First-principles data

HSE06 predicts that the (110) surface of tetragonal SrLa4Se5 (No. 139) (film thickness 6.0 Å) has a calculated band gap Eg of 0.00 eV.
HSE06 gives cubic Ca6Si2NF (No. 225) a calculated band gap Eg of 0.70 eV.
HISS predicts that tetragonal CaLa2Pd2 (No. 127) has a calculated band gap Eg of 0.00 eV.
PBEsol gives the (101) surface of tetragonal Sc5PtNi4 (No. 123) (film thickness 9.3 Å) a calculated band gap Eg of 0.00 eV.
PBEsol predicts that the (100) surface of La3PdZn (C2/m) (8.2 Å film) has a calculated band gap Eg of 0.00 eV.
r2SCAN+SOC gives the (001) surface of orthorhombic Nb2B3 (No. 63) (film thickness 4.7 Å) a calculated band gap Eg of 0.00 eV.
HSE06 gives monoclinic Ta2Cu3Ga (No. 10) a calculated band gap Eg of 0.00 eV.
HSE12 predicts that the (110) surface of tetragonal FeRhPd (No. 129) (film thickness 7.6 Å) has a calculated band gap Eg of 0.00 eV.
HISS predicts that orthorhombic SrO2 (No. 71) has a calculated band gap Eg of 5.33 eV.
HSE12 gives a (11-20)-oriented film of Ga4N3P (thickness: approx. 8 Å, indexing: ordered cell, substitution: Sb for outermost P) a calculated band gap Eg of 1.50 eV.
PBEsol+D3 predicts that the (11-20) surface of trigonal MgCd2S2Te (No. 156) (film thickness 8.5 Å) has a calculated band gap Eg of 1.73 eV.
In the lab, PtS2 (1T layered, P-3m1) shows a band gap of 1.03 eV (few layers, film, 3.8 nm, 77 K, STS). HSEsol predicts that a sheet of PtS2 (R-3m) (1 layer) has a calculated band gap Eg of 2.69 eV.
Measurements on bulk Ga2O3 (β, C2/m) find an optical gap of 4.55 eV (single crystal, (010) face, UV transmission). HSEsol predicts that the (010) surface of Ga2O3 (Pbcn) (7.5 Å film) has a calculated band gap Eg of 2.59 eV.
LDA gives rhombohedral Sr2AsCl (No. 166) a calculated band gap Eg of 1.26 eV.
r2SCAN predicts that the (10-10) surface of hexagonal TiCoGe (No. 186) (film thickness 3.4 Å) has a calculated band gap Eg of 0.00 eV.
GW (G0W0@r2SCAN) gives monoclinic ordered Ga0.75Al0.125In0.125As0.875Sb0.125 (No. 8) a calculated band gap Eg of 1.11 eV.